compound & symmetry & case & method & remark & result & experiment \\
\hline
Sr3Al2Ge2 & - & (010) film, about 7 Å thick, with Sn for the outermost Al & r²SCAN & - & WF 3.43 eV & - \\
Cd5 Hg1 Se6 & Cm, #8 & $\mathrm{Zn_{Cd}}$ (site 4 of 5), sublattice concentration 1/15 & PBEsol & - & calculated widest DOS gap near the Fermi level E$_{F}$ 0.263 eV; calculated energy separation between the highest filled and lowest empty states 0.263 eV & - \\
Al3 Au1 Cu1 Ni1 Zr3 & P3, #143 & - & MS-B86bl & - & density of states within about 0.4 eV of the Fermi energy 0.503 states/eV per atom & - \\
(110)-oriented Heusler YAu$_{2}$In surface & Fm-3m, #225 & film thickness 9.7 Å & HSE06 & doubtful: it includes the strain energy of another functional's geometry & surface energy per unit area 1.04 J/m² & - \\
S8 Ti2 V1 Zr1 & P-1, #2 & neutral $\mathrm{v_{S}}$ (site 3 of 4), simulation box of 36 atoms & PBEsol+DMFT & - & largest long-lived d-shell local moment in the paramagnetic state 1.868 Bohr magnetons; maximum equal-time d-shell moment 2.344 Bohr magnetons & - \\
Sb6S2Te7 & C2/m & P substituting for Te (site 2 of 4), 1 in 21 & r²SCAN & doubtful: the cells may differ in a second way, such as a distortion that only some of them made, so their differences needn't come from the stated change & substitution energy E$_{sub}$ 0.95 eV & - \\
Ag1 Te2 Tl3 & P2$_{1}$/c, #14 & neutral $\mathrm{Te_{Ag}}$, simulation box of 24 atoms & MGGAC & - & calculated widest DOS gap near the Fermi level E$_{F}$ 0.621 eV; calculated energy separation between the highest filled and lowest empty states 0.000 eV & - \\
Hf2FeCo6 & C2/m & - & OFR2 & - & density of states within about 0.4 eV of the Fermi energy 1.200 states/eV per atom; spin polarisation in the vicinity of the Fermi level -53.12 %; maximum local spin moment 2.255 Bohr magnetons & - \\
Cu1 Pd1 Zn2 & P4/mmm, #123 & neutral $\mathrm{V_{Pd}}$, 32-atom cell, μ$_{i}$ = μ$_{i}$(pure element) & HSE06 & doubtful: it includes the strain energy of another functional's geometry & formation energy 1.77 eV & - \\
Sr4TaTi3O12 & Im-3m & neutral O interstitial, 40-atom cell, from the pure elements & MACE-MPA-0 (machine-learned potential) & - & formation energy 0.26 eV & - \\
C2 Mg1 O4 & P2$_{1}$/c, #14 & neutral $\mathrm{Cu_{i}}$, simulation box of 28 atoms & r²SCAN & - & calculated widest DOS gap near the Fermi level E$_{F}$ 1.848 eV; calculated energy separation between the highest filled and lowest empty states 0.000 eV & - \\
(101)-oriented Co1 P1 Rh1 surface & P4/nmm, #129 & film thickness 9.0 Å & PBEsol & - & surface energy per unit area 2.32 J/m² & - \\
3R-AgNiO$_{2}$ & R-3m, #166 & - & HSE06 & - & maximum local spin moment 1.200 Bohr magnetons & AgNiO2 (2H hexagonal, charge-ordered sqrt3 x sqrt3 cell, P6322): ordered moment = 1.522 μB (for Ni, 4 K, neutron powder diffraction) \\
Ga1 Si1 Zr4 & I422, #97 & - & HSE06 & - & E$_{f}$ -0.70 eV/atom & - \\
(010)-oriented Al1 Ga1 S1 Se2 surface & Cc, #9 & film thickness 5.7 Å & HSE06 & - & electron affinity (EA) 3.86 eV & - \\
C2 Hf3 N1 & P-3m1, #164 & neutral $\mathrm{N_{C}}$, simulation box of 54 atoms & r²SCAN & - & mean outward relaxation of the nearest neighbours around the defect 0.019 Å; largest displacement magnitude among host-lattice atoms 0.024 Å & - \\
C15 TiCo2 & - & K substituting for Ti, 1 in 8 & r2SCAN+SOC & - & density of states within about 0.4 eV of the Fermi energy 1.284 states/eV per atom & - \\
Ag4 Hf3 V3 & Amm2, #38 & - & HSE06 & - & density of states within about 0.4 eV of the Fermi energy 0.671 states/eV per atom & - \\
Al4 Sc1 W2 & I4/mmm, #139 & $\mathrm{Zn_{Al}}$, sublattice concentration 1/16 & PET-OMat-S (machine-learned potential) & - & substitution energy E$_{sub}$ 0.43 eV & - \\
Ge3 Ni1 Pd1 Ru2 Si1 & Cm, #8 & - & GAM & doubtful: it includes the strain energy of another functional's geometry & E$_{f}$ -0.32 eV/atom & - \\
Mo2 S10 Sn2 W1 & Cm, #8 & - & GAM & doubtful: it includes the strain energy of another functional's geometry & E$_{f}$ -0.08 eV/atom & - \\
(11-20)-oriented In3 Ni1 Pd1 surface & P-3m1, #164 & film thickness 8.9 Å & PBEsol & - & calculated energy band gap 0.00 eV & - \\
(11-20)-oriented Ca1 Hg1 O2 surface & P6$_{3}$/mmc, #194 & film thickness 3.6 Å & LDA & - & VBM depth below vacuum 5.83 eV & - \\
Al2 Se2 Te1 & I4$_{1}$md, #109 & - & HSE06 & - & calculated energy band gap 3.34 eV & - \\